Simulation summary

Crystal & Space group & System & Method & Remark & Result & measured \\
\hline
TiTa2Al9 & C2/m & - & PET-OMAD-S (machine-learned potential) & - & bulk modulus 115 GPa & - \\
SrHg & Pm$\bar{3}$m & - & DFT-LDA & - & volume 28.6 Å³ per atom & volume = 30.93 Å³/atom (diffraction) \\
HfWO$_{5}$ & Pm & neutral V$_{O}$ center (site 5 of 5), 28 atoms per supercell & DFT (PBEsol) & doubtful: the average over energy may be far from the value at the Fermi level itself, and can even change the other way & density of states within about 0.4 eV of the Fermi level 0.132 states/eV per atom & - \\
CoNiSi$_{4}$ & R$\bar{3}$m & Al$_{Si}$ center (10-fold site), site fraction 1/16 & DFT (PBE) & - & lattice constant a 3.816 Å; lattice constant c 18.71 Å; mean distance from the doped site to its 10 nearest neighbours 2.557 Å; change in volume per atom 0.909 % & - \\